Calculated properties

At the GGA-PBEsol level, Mg5CdSSe5 [P31m] shows an elastic constant C33 of 73.34 GPa, an elastic constant C44 of 13.81 GPa, a highest zone-centre vibration of the computed cell of 323.8 cm⁻¹, an energy of mixing from Cd6SSe5 and Mg6SSe5 in the P31m structure of 3.349 meV/atom, a Poisson's ratio (Hill average) of 0.364 and a longitudinal speed of sound in a polycrystal of 4.448 km/s.
At the GGA-PBEsol level, Sn substituting for P (site 2 of 6) in WMo3P6As2 [Cm] (1 in 18) shows a density of states within about 0.4 eV of the Fermi level of 0.241 states/eV per atom.
According to mBEEF, the (0 1 0) surface plane of InSbTe$_{4}$ [C2/m] (6.5 Å film) (remark: doubtful: it includes the strain energy of another functional's geometry) has a surface energy of 0.19 J/m2.
At the HSE06 hybrid DFT level, elpasolite Rb$_{2}$NaVF$_{6}$ shows a largest spin moment on one atom of 1.654 μB.
According to HSE03, the (1 1 0) surface plane of Hf$_{2}$Zr$_{2}$NbN$_{5}$ [I4mm] (4.5 Å film) has a calculated band gap of 0.00 eV.
At the PBEsol+D3(BJ) level, Na$_{2}$AgTl$_{3}$S$_{6}$ [C2/m] (remark: doubtful: it includes the strain energy of another functional's geometry) shows a formation energy of -0.51 eV/atom.
According to DFT-LDA, indium on the lead site (In$_{\mathrm{Pb}}$) (5-fold site) in Pb$_{3}$CdS$_{4}$ [Imm2] (1 in 9) (remark: doubtful) has a net spin moment of the cell of 0.000 μB and a largest spin moment on one atom of 0.000 μB.
According to HSE06 hybrid DFT, the (100) surface of Ag3SiTe4 [I-42m] (9.2 Å film) (remark: doubtful: it includes the strain energy of another functional's geometry) has a surface energy of 0.34 J/m2.
According to r2SCAN meta-GGA, the (010) surface of Cu2CdGeSTe3 [Cm] (8.4 Å film) has a calculated smallest direct gap of 1.130 eV.
According to PBEsol+DMFT, Al$_{3}$NiTe$_{4}$Br$_{4}$ [P1] has a largest lasting moment of a d shell in the paramagnet of 0.523 μB, a largest instantaneous moment of a d shell of 1.031 μB and a mass enhancement of the quasiparticles of 2.234.
At the r2SCAN+D3(BJ)-ATM level, Se substituting for Cl in a sheet of InAlCl6 (1 in 24) (remark: doubtful) shows an electron affinity of 6.09 eV.
At the HISS level, the (0 0 1) surface plane of orthorhombic antiperovskite Ba$_{3}$SiO (14.8 Å film) shows an ionization potential of 1.76 eV.
According to r2SCAN meta-GGA, the (1 1 0) surface plane of CrMn$_{2}$Ni [P4/mmm] (4.1 Å film) (remark: doubtful) has a density of states within about 0.2 eV of the Fermi level of 0.592 states/eV per atom, a spin polarisation near the Fermi level of -34.91 % and a largest spin moment on one atom of 3.533 μB.
At the r2SCAN meta-GGA level, germanium on the aluminum site (Ge$_{\mathrm{Al}}$) in Cu$_{2}$InAlO$_{4}$ [Imm2] (1 in 4) shows a substitution energy of 5.31 eV.
According to GGA-PBEsol, ruthenium on the beryllium site (Ru$_{\mathrm{Be}}$) in zinc-blende BeS (1 in 27) has a net spin moment of the cell of 2 μB and a largest spin moment on one atom of 0.971 μB.
According to GGA-PBEsol, Nd$_{2}$Bi$_{3}$SbO$_{8}$I$_{2}$ [I4mm] has a density of 8.097 g/cm³, a mean distance to the nearest neighbour of 2.398 Å, a lattice constant a of 5.545 Å, a lattice constant c of 18.93 Å, a mean distance from Bi to its 4 nearest neighbours of 2.264 Å and a mean distance from Sb to its 4 nearest neighbours of 2.139 Å.
According to HSE06+D3(BJ), a free-standing 2D crystal of Te$_{2}$As$_{2}$S [P-1] (1 layer) has a calculated band gap of 0.71 eV.
According to HSE06+BSE, the (1 0 0) surface plane of PbO$_{2}$ [C2/m] (7.8 Å film) has a binding energy of the lowest direct exciton of 0.877 eV and an energy of the lowest bright exciton of 0.882 eV.
At the HSE06 hybrid DFT level, PtAl$_{4}$Si [P4/mmm] shows a density of states within about 0.4 eV of the Fermi level of 0.232 states/eV per atom.
At the HSE06 hybrid DFT level, lithium on the zinc site (Li$_{\mathrm{Zn}}$) in Ti$_{2}$ZnN MAX phase (1 in 8) shows a density of states within about 0.4 eV of the Fermi level of 0.381 states/eV per atom.
At the SevenNet-0 (machine-learned potential) level, NbNiCuAl [F-43m] shows a volume of 13.9 Å³/atom.
At the GGA-PBEsol level, Se substituting for O (4-fold site) in CaTiO3 [Imma] (1 in 24) shows a calculated widest gap near the Fermi level of 1.562 eV and a calculated gap between filled and empty levels of 1.562 eV. When undoped CaTiO3 (orthorhombic perovskite, Pnma) is measured, the band gap is 3.5 eV.
According to GGA-PBEsol, the (1 0 0) surface plane of PtAg$_{2}$ [P2/m] (20.8 Å film) has a density of states within about 0.2 eV of the Fermi level of 0.419 states/eV per atom.
According to DFT-LDA, the (10-11) surface of CaZn2Sb2 [P-3m1] (13.6 Å film) (remark: doubtful: it includes the strain energy of another functional's geometry) has a surface energy of 0.43 J/m2.